Relaxed structures from a DFT study of interstitial Ag in Dy2O3 (Ia-3)

They can include metastable forms and reference structures, such as a clean host or a free molecule. Learned potentials proposed many of the starting structures, and made any amorphous part.

A periodic cell (AgDy32O48, net moment 1 μB), relaxed in DD-RSH-CAM:
81
Lattice="0 0 -10.5989 0 10.5989 0 10.5989 0 0" pbc="T T T"
Dy 2.658 2.997 -10.593
Dy 0.004 5.301 -10.591
Dy 7.954 7.617 -10.58
Dy 2.66 8.274 -10.589
Dy 0.029 10.58 -10.562
Dy 5.293 10.595 -10.594
Dy 7.972 2.263 -10.477
O 1.498 6.665 -9.554
O 3.795 1.369 -9.55
O 6.799 3.91 -9.535
O 9.11 9.217 -9.528
O 9.581 1.475 -9.18
O 1.052 3.803 -9.231
O 6.342 6.782 -9.237
O 4.256 9.099 -9.231
O 6.665 1.032 -9.074
O 3.938 4.256 -9.114
O 9.229 6.345 -9.094
O 1.389 9.517 -9.079
Dy 5.282 2.645 -8.28
Dy 0.007 7.949 -8.273
Dy 2.325 5.307 -7.958
Dy 7.601 5.305 -7.956
Dy 2.975 10.59 -7.947
Dy 8.293 10.572 -7.93
Dy 0.02 2.656 -7.608
Dy 5.291 7.938 -7.623
O 1.353 1.043 -6.782
O 9.235 4.263 -6.818
O 3.933 6.342 -6.797
O 6.658 9.533 -6.806
O 4.229 1.488 -6.68
O 6.329 3.811 -6.679
O 1.081 6.817 -6.688
O 9.555 9.115 -6.651
O 9.091 1.388 -6.384
O 1.508 3.94 -6.363
O 3.781 9.209 -6.379
O 6.796 6.665 -6.349
Dy 7.973 2.991 -5.377
Dy 2.631 2.305 -5.322
Dy 0.019 5.335 -5.327
Dy 5.297 5.306 -5.302
Dy 2.649 7.623 -5.305
Dy 7.942 8.288 -5.318
Dy 5.264 10.569 -5.316
Dy 10.543 0.055 -5.243
O 6.645 1.375 -4.361
O 3.777 3.933 -4.266
O 9.123 6.715 -4.279
O 1.483 9.245 -4.254
O 1.085 1.506 -3.908
O 9.662 3.952 -3.923
O 4.252 6.802 -3.928
O 6.335 9.079 -3.934
O 3.882 1.018 -3.823
O 6.667 4.286 -3.797
O 1.381 6.368 -3.809
O 9.21 9.512 -3.79
Dy 5.178 2.625 -3.033
Dy 0.024 7.966 -2.992
Ag 7.968 2.627 -2.671
Dy 2.981 5.316 -2.652
Dy 8.334 5.42 -2.672
Dy 7.609 10.52 -2.671
Dy 2.31 10.579 -2.641
Dy 0.078 2.626 -2.306
Dy 5.295 7.941 -2.301
O 1.381 4.269 -1.486
O 6.688 6.361 -1.496
O 3.934 9.547 -1.494
O 6.311 1.5 -1.367
O 4.237 3.801 -1.388
O 9.566 6.821 -1.364
O 1.065 9.089 -1.358
O 9.224 0.934 -1.345
O 1.52 1.363 -1.034
O 9.099 3.93 -1.011
O 3.816 6.659 -1.041
O 6.786 9.217 -1.029
Dy 5.325 5.272 -0.024

A periodic cell (AgDy32O48, charge +2, atomic moments summing to 0.9 μB), relaxed in r2SCAN with forces of up to 0.16 eV/Å left:
81
Lattice="0 0 -10.5989 0 10.5989 0 10.5989 0 0" pbc="T T T"
Dy 2.657 2.998 -10.596
Dy 5.305 10.592 -10.594
O 3.81 1.376 -9.559
O 6.777 3.926 -9.564
O 1.506 6.679 -9.557
O 9.137 9.283 -9.585
O 9.556 1.542 -9.239
O 1.05 3.807 -9.222
O 6.429 6.856 -9.2
O 4.242 9.086 -9.226
O 6.671 1.064 -9.1
O 3.936 4.28 -9.104
O 1.41 9.599 -9.142
O 9.205 6.457 -9.027
Dy 5.273 2.642 -8.299
Dy 0.175 7.99 -8.311
Dy 2.996 0.02 -7.955
Dy 8.316 0.16 -7.988
Dy 7.581 5.14 -7.91
Dy 2.301 5.28 -7.943
Ag 7.948 7.949 -7.948
Dy 0.024 2.659 -7.598
Dy 5.122 7.909 -7.586
O 6.691 9.443 -6.87
O 1.361 1.021 -6.793
O 9.225 4.236 -6.798
O 3.887 6.301 -6.755
O 4.247 1.494 -6.676
O 6.34 3.759 -6.658
O 1.055 6.814 -6.672
O 9.466 9.044 -6.698
O 9.119 1.375 -6.333
O 1.487 3.925 -6.338
O 6.759 6.616 -6.313
O 3.791 9.22 -6.341
Dy 0.003 0.002 -5.278
Dy 5.28 0.018 -5.294
Dy 2.64 2.303 -5.301
Dy 7.953 2.973 -5.27
Dy 5.275 5.262 -5.268
Dy 10.591 5.308 -5.303
Dy 2.634 7.595 -5.262
Dy 7.915 8.253 -5.136
O 6.783 1.364 -4.269
O 1.483 9.223 -4.258
O 3.782 3.903 -4.224
O 9.097 6.66 -4.221
O 1.024 1.477 -3.94
O 9.558 3.808 -3.928
O 4.256 6.781 -3.917
O 6.312 9.123 -3.922
O 3.931 1.019 -3.832
O 6.668 4.23 -3.785
O 1.369 6.334 -3.805
O 9.215 9.535 -3.791
Dy 5.29 2.638 -2.985
Dy 0.025 7.942 -2.986
Dy 2.309 10.596 -2.657
Dy 7.603 0.035 -2.649
Dy 2.988 5.303 -2.641
Dy 8.293 5.266 -2.649
Dy 0.007 2.662 -2.314
Dy 5.272 7.957 -2.313
O 9.227 1.071 -1.513
O 1.366 4.282 -1.466
O 6.68 6.365 -1.508
O 3.928 9.566 -1.493
O 6.338 1.493 -1.37
O 4.273 3.824 -1.358
O 9.584 6.776 -1.376
O 1.041 9.118 -1.381
O 1.515 1.398 -1.074
O 6.799 9.239 -1.077
O 9.113 3.937 -1.029
O 3.814 6.677 -1.04
Dy 7.981 7.646 -0.162
Dy 0.022 0.039 -0.031
Dy 7.944 2.328 -0.027
Dy 0.017 5.282 -0.004
Dy 5.295 5.299 -0.021
Dy 2.664 8.305 -0.037

A periodic cell (AgDy32O48, atomic moments summing to 0.9 μB), relaxed in r2SCAN:
81
Lattice="0 0 -10.5989 0 10.5989 0 10.5989 0 0" pbc="T T T"
Dy 2.675 2.994 -10.589
Dy 0.032 5.316 -10.586
Dy 7.96 7.61 -10.584
Dy 2.654 8.275 -10.591
Dy 0.018 10.584 -10.565
Dy 5.285 10.565 -10.58
Dy 7.95 2.27 -10.506
O 6.796 3.905 -9.551
O 3.796 1.361 -9.542
O 1.513 6.678 -9.536
O 9.102 9.224 -9.53
O 9.568 1.483 -9.192
O 1.069 3.801 -9.226
O 6.343 6.785 -9.242
O 4.233 9.082 -9.219
O 6.668 1.028 -9.077
O 3.943 4.255 -9.113
O 9.237 6.354 -9.096
O 1.38 9.531 -9.083
Dy 5.283 2.637 -8.288
Dy 0.007 7.952 -8.276
Dy 2.322 5.307 -7.954
Dy 7.603 5.31 -7.975
Dy 2.976 10.59 -7.945
Dy 8.294 10.587 -7.925
Dy 0.015 2.66 -7.611
Dy 5.291 7.944 -7.624
O 1.356 1.042 -6.786
O 9.229 4.269 -6.824
O 3.919 6.364 -6.816
O 6.66 9.542 -6.803
O 4.23 1.496 -6.673
O 6.329 3.815 -6.708
O 1.065 6.815 -6.681
O 9.554 9.111 -6.657
O 1.502 3.937 -6.357
O 6.795 6.672 -6.369
O 3.785 9.218 -6.364
O 9.101 1.393 -6.349
Dy 7.947 3.027 -5.396
Dy 10.572 0.024 -5.274
Dy 2.624 2.303 -5.311
Dy 0.013 5.332 -5.32
Dy 5.28 5.312 -5.334
Dy 2.645 7.622 -5.308
Dy 7.937 8.286 -5.316
Dy 5.266 10.58 -5.314
O 6.708 1.355 -4.375
O 3.777 3.929 -4.272
O 9.115 6.706 -4.27
O 1.485 9.241 -4.256
O 1.048 1.495 -3.906
O 9.675 3.89 -3.943
O 6.654 4.373 -3.89
O 4.243 6.802 -3.939
O 6.328 9.075 -3.931
O 3.89 1.029 -3.816
O 1.374 6.366 -3.804
O 9.204 9.547 -3.803
Dy 5.205 2.647 -3.029
Dy 0.01 7.971 -2.996
Ag 7.953 2.644 -2.655
Dy 2.989 5.313 -2.662
Dy 8.326 5.392 -2.653
Dy 7.57 10.501 -2.648
Dy 2.31 10.583 -2.639
Dy 0.096 2.65 -2.271
Dy 5.289 7.924 -2.305
O 1.408 4.269 -1.484
O 6.693 6.348 -1.498
O 3.924 9.53 -1.496
O 9.243 0.923 -1.409
O 6.223 1.41 -1.357
O 4.252 3.802 -1.394
O 9.569 6.82 -1.37
O 1.055 9.094 -1.362
O 1.522 1.367 -1.028
O 3.813 6.656 -1.044
O 6.782 9.19 -1.03
O 9.187 3.942 -0.927
Dy 5.324 5.274 -0.026

A periodic cell (AgDy32O48, charge -2, atomic moments summing to 0.7 μB), relaxed in r2SCAN:
81
Lattice="0 0 -10.5989 0 10.5989 0 10.5989 0 0" pbc="T T T"
Dy 5.21 0.003 -10.573
Dy 7.908 2.278 -10.576
Dy 10.507 10.526 -10.558
Dy 2.675 2.99 -10.517
Dy 5.301 5.287 -10.542
Dy 10.578 5.274 -10.536
Dy 2.61 8.277 -10.548
O 3.768 1.37 -9.466
O 6.804 3.916 -9.536
O 1.461 6.673 -9.507
O 9.037 9.236 -9.434
O 6.654 0.979 -9.224
O 9.514 1.521 -9.186
O 1.079 3.806 -9.2
O 6.314 6.809 -9.223
O 4.168 9.099 -9.177
O 3.921 4.28 -9.064
O 9.222 6.38 -9.09
O 1.317 9.535 -9.057
Dy 10.532 8.001 -8.216
Dy 5.377 2.527 -8.141
Dy 7.554 5.392 -7.981
Dy 2.918 0.004 -7.892
Dy 2.312 5.324 -7.918
Dy 8.153 0.15 -7.78
Dy 0.042 2.642 -7.603
Dy 5.262 7.953 -7.603
O 9.227 4.321 -6.873
O 6.172 4.081 -6.776
O 3.871 6.41 -6.752
O 6.659 9.398 -6.782
O 1.339 1.035 -6.727
O 4.045 1.522 -6.652
O 6.671 1.467 -6.575
O 1.026 6.844 -6.63
O 9.524 9.176 -6.597
O 9.274 1.485 -6.327
O 1.496 3.956 -6.321
O 6.774 6.692 -6.305
O 3.828 9.283 -6.299
Dy 7.824 3.041 -5.68
Dy 5.388 0.107 -5.427
Dy 10.582 5.319 -5.272
Dy 5.254 5.371 -5.271
Dy 2.606 7.674 -5.258
Dy 7.933 8.289 -5.268
Dy 10.526 0.08 -5.196
Dy 2.615 2.337 -5.25
O 3.761 3.968 -4.191
O 9.079 6.662 -4.233
O 1.481 9.265 -4.195
O 9.675 3.875 -3.871
O 6.628 4.275 -3.867
O 4.186 6.845 -3.887
O 4.018 1.09 -3.786
O 1.088 1.514 -3.842
O 1.355 6.363 -3.775
O 6.373 9.152 -3.844
O 9.234 9.486 -3.8
Ag 8.028 2.003 -3.3
Dy 5.24 2.707 -2.909
Dy 10.55 7.968 -2.896
Dy 8.3 5.261 -2.659
Dy 2.328 0.003 -2.613
Dy 2.943 5.332 -2.612
Dy 5.246 7.926 -2.26
Dy 7.746 10.171 -2.344
Dy 0.062 2.663 -2.227
O 6.664 6.305 -1.498
O 3.878 9.522 -1.479
O 9.237 1.049 -1.403
O 1.393 4.264 -1.425
O 9.598 6.657 -1.36
O 6.26 1.441 -1.344
O 4.246 3.813 -1.331
O 1.082 9.103 -1.334
O 1.515 1.361 -0.987
O 9.103 3.893 -1.013
O 3.782 6.66 -0.997
O 6.578 9.094 -0.84
Dy 8.014 7.626 -0.019
